stannite Cu2HgGeS4 (I-42m), -2% biaxial strain in the (001) plane | r2SCAN | unit cell dimension a: 5.399 Å | lattice parameter c: 10.77 Å | density ρ: 5.591 g/cm^3 | mean nearest-neighbour (NN) spacing: 2.296 Å | shortest center-to-vertex distance in the Ge coordination polyhedron: 2.249 Å | longest Ge bond length in the first coordination shell: 2.249 Å [expt.: unstrained Cu2HgGeS4 (low-temperature tetragonal, I-42m): density = 5.5339 g/cm³ (calculated from X-ray cell); unstrained Cu2HgGeS4 (I-42m): a = 5.49 Å]
B1 strontium monoselenide | GLLB-SC | CBM effective mass: 0.41 m₀
MgSc (Pm-3m, No. 221) | rev-vdW-DF2 | average DOS within approximately ±0.2 eV of the Fermi level: 1.258 states/eV per atom | Fermi-surface average of v_F: 3.105 10⁵ m/s
ZnCr2O4 (zinc chromite) (I4_1/amd, No. 141) | PBE | cell volume per atom: 10.6 Å³/atom [expt.: ZnCr2O4 (Fd-3m): volume = 10.32 Å³/atom (298 K, diffraction)]
TaWS4 (P-6m2, No. 187), +1.6% uniaxial strain along [11-20] | PBE+D3(BJ) | cell volume per atom: 18.3 Å³/atom
PbO (plumbous oxide), free-standing 2D crystal, +3% biaxial strain in its plane | PBE0 | ionization potential: 5.38 eV
FeCrAsO5 (C2/c, No. 15) | r2SCAN | theoretical E_g sampled on the k-grid (possibly larger than the full-zone gap, set to 0 when less than 0.1 eV): 0.45 eV
Hf2Nb2CN3 (Pm), +0.75% biaxial strain in the (001) plane | PBEsol | cell volume per atom: 11.2 Å³/atom
NiO2 (nickel(IV) oxide) (Fd-3m, No. 227) | PBE+D3(BJ) | bulk modulus K: 104 GPa
MnNi (R-3m, No. 166), on the lattice of RuNi | revTPSS | average DOS within approximately ±0.2 eV of the Fermi level: 1.050 states/eV per atom | Fermi-surface average of v_F: 2.789 10⁵ m/s | spin polarization near E_F: -24.35 % | largest on-site spin moment: 3.109 Bohr magnetons
TiSiO4 (titanium orthosilicate) (I-4, No. 82) | PBE+U (remark: without LO-TO splitting) | highest phonon wavenumber at q = 0 (without LO–TO splitting): 989 1/cm
Cu2InAlTe4 (I-4, No. 82), -1.2% uniaxial strain along [110] | PBEsol | cell volume per atom: 28.0 Å³/atom
ScInAlN3 (P3m1, No. 156) | PET-OMat-S (machine-learned potential) | cell volume per atom: 11.0 Å³/atom
SrCaMoO4 (I4mm) | MACE-MPA-0 (machine-learned potential) | cell volume per atom: 14.2 Å³/atom
HfZr2NbSi4 (Pmmm) | PBE | average DOS within approximately ±0.2 eV of the Fermi level: 0.496 states/eV per atom
RhPtO4 (Cmmm), -1.5% uniaxial strain along [010] | MACE-MPA-0 (machine-learned potential) | strain energy E_s: 2.183 meV per atom | uniaxial stress (tension positive): -4.272 GPa
PtGeSTe (R3m, No. 160) | PBEsol | lowest Γ-point phonon frequency excluding acoustic modes (imaginary reported as negative): 93.44 1/cm
Pb2ZrTiO6 (lead zirconate titanate 50/50) (Pmm2, No. 25), started as Pm | SevenNet-0 (machine-learned potential) | cell volume per atom: 14.5 Å³/atom
VTaO4 (P-4m2, No. 115) | PBEsol | density ρ: 8.365 g/cm^3 | mean nearest-neighbour (NN) spacing: 1.980 Å | unit cell dimension a: 3.424 Å | lattice parameter c: 5.010 Å | mean V-site bond distance (CN = 4): 1.995 Å
Ca3Y3Sn2 (Pmmm, No. 47) | PET-OMat-S (machine-learned potential) | bulk modulus K: 37 GPa
ZrSn3S8, free-standing 2D crystal | PBE | EA: 5.89 eV
ScInO3 (R3c) | HSEsol | theoretical smallest direct gap: 4.324 eV
ordered In0.5Al1.5O3 (Cm, No. 8) | HSE06@PBE | theoretical bandgap energy: 4.80 eV
HfNb2N3 (P-3m1, No. 164), on the lattice of HfZr2N3 | PBE | average DOS within approximately ±0.2 eV of the Fermi level: 0.459 states/eV per atom
CrS2 (Fd-3m), +1.5% biaxial strain in the (001) plane | PBEsol | cell volume per atom: 17.0 Å³/atom
HfTa2Nb2C5 (Cm) | r2SCAN | average DOS within approximately ±0.2 eV of the Fermi level: 0.298 states/eV per atom
Pt2MnGa (Fm-3m, No. 225) | r2SCAN | cell volume per atom: 14.8 Å³/atom
InGaAl2N4 (P3m1, No. 156) | GW (G0W0 from PBE) | theoretical smallest direct gap: 1.995 eV
Pb2SnNbO6 (P4/mmm), at 10 GPa | LDA | average DOS within approximately ±0.2 eV of the Fermi level: 0.390 states/eV per atom
Os2MgZn4Ga (R-3m, No. 166) | PBE | density ρ: 10.45 g/cm^3 | mean nearest-neighbour (NN) spacing: 2.647 Å | unit cell dimension a: 4.350 Å | lattice parameter c: 21.41 Å | mean Mg-site bond distance (CN = 8): 2.655 Å
AgAuO (P4/mmm) | PBE | lowest Γ-point phonon frequency excluding acoustic modes (imaginary reported as negative): -29.67 1/cm
HfZrTi2O8 (Pmm2) | PBEsol | unit cell dimension a: 3.874 Å | lattice parameter b: 3.889 Å | lattice parameter c: 10.10 Å | density ρ: 5.386 g/cm^3 | mean nearest-neighbour (NN) spacing: 1.978 Å